Simulation summary

Sn₂GeSeTe₂(11-20) [#156], 6.4 Å film; DFT (PBEsol); computed electronic band gap 0.30 eV
PbSiC₂(11-20) [#160], 8.5 Å film; DFT (PBE); computed electronic band gap 0.00 eV
PbSb₂Te₄ [#166], freestanding sheet, 1 layer; DFT-LDA; computed electronic band gap 0.73 eV
SnO [#31]; rVV10; computed electronic band gap 1.44 eV; vs measured: SnO (P4/nmm): band gap 0.7 eV
CaCdAsBr(11-20) [#187], 4.8 Å film; PBE+D3(BJ); computed electronic band gap 2.03 eV
CaZn₂Si₂(100) [#44], 6.1 Å film; PBE+D3(BJ); computed electronic band gap 0.00 eV
Sc2TiSiO7 [Cm]; GW (G₀W₀@PBEsol); computed electronic band gap 6.48 eV
sapphire (Al₂O₃), (0001)-oriented surface, 10.8 Å film; HSE06@PBE; computed electronic band gap 6.55 eV; vs measured: bulk Al2O3 (R-3c): band gap 9.6 eV (XPS valence edge plus core-level electron energy loss onset)
AlTaO₄ [#12]; HSE06@PBE; computed electronic band gap 5.97 eV
CoRu [#123]; DFT-LDA; computed electronic band gap 0.00 eV
Cs5Sr2Sb3 [I4/mmm], (100) surface, 11.7 Å film; AM05; computed electronic band gap 0.40 eV
InGaSeTe [#156]; DFT-LDA; computed electronic band gap 0.00 eV
ScAlNb₂O₈ [#21]; DFT (PBEsol); computed electronic band gap 1.89 eV
MnCoP [Pnma], (010) surface, 6.8 Å film; DFT-LDA; computed electronic band gap 0.00 eV
Y₂C₂IBr [#8], freestanding sheet, 2 layers; PBE+D3(BJ); computed electronic band gap 0.00 eV
FeB-type TiSi [Pnma], (010) surface, 5.5 Å film; DFT (PBE); computed electronic band gap 0.00 eV; vs measured: bulk TiSi (Pnma): band gap 0 eV (metallic, no gap)
cubic CdTe; DFT (PBEsol); computed electronic band gap 0.64 eV; vs measured: band gap 1.56 eV (zincblende, 300 K)
brookite TiO₂(010), 9.3 Å film; HSEsol; computed electronic band gap 4.06 eV; vs measured: bulk TiO2 (brookite, Pbca): band gap 3.2 eV
CuPt-ordered Al₀.₅Ga₀.₅As(11-20) [#160], 10.0 Å film; HSE06@PBE; computed electronic band gap 1.35 eV
IrSbTe [#29]; HSE06@PBE; computed electronic band gap 1.13 eV
SrSi2, (11-20) film, about 10 Å thick, with La for the outermost Sr; DFT (PBE); computed electronic band gap 0.00 eV
SnHf₃O₈ [#156]; DFT (PBEsol); computed electronic band gap 3.88 eV
CdCl2 [P-4m2]; PBE+D3(BJ); computed electronic band gap 2.98 eV; vs measured: CdCl2 (R-3m): band gap 6.4 eV (single crystal, near-normal-incidence reflectance)
BaTaO₃ [#166]; DFT (PBEsol); computed electronic band gap 0.00 eV
Bi₂Te₂Se [#160]; r2SCAN+D3(BJ); computed electronic band gap 0.61 eV; vs measured: Bi2Te2Se (kawazulite, rhombohedral tetradymite-type, R-3m): band gap 0.3 eV (single crystal, 295 K, infrared reflectance with Kramers-Kronig analysis)
Ga2TeSe [P3m1], sheet, 1 layer; r2SCAN+D3(BJ); computed electronic band gap 1.69 eV; vs measured: GaTe0.5Se0.5 (alloy, monoclinic, C2/m): band gap 1.8 eV (nanostructure, photoluminescence)
ordered GeS₀.₅Se₀.₅ [#26], freestanding sheet, 4 layers; GLLB-SC; computed electronic band gap 1.48 eV; vs measured: bulk GeS0.5Se0.5 (alloy, Pnma): band gap 1.28 eV (optical absorption)
Ba₂OS(11-20) [#166], 4.1 Å film; HSEsol; computed electronic band gap 3.14 eV
Al₃GaTe₂Se₂ [#156]; DFT-LDA; computed electronic band gap 0.63 eV
AgPt [#123]; revPBE; computed electronic band gap 0.00 eV
MgZnSSe(11-20) [#156], 8.1 Å film; HSEsol; computed electronic band gap 3.54 eV
WSeTe [#160], freestanding sheet, 4 layers; PBE+D3(BJ); computed electronic band gap 0.00 eV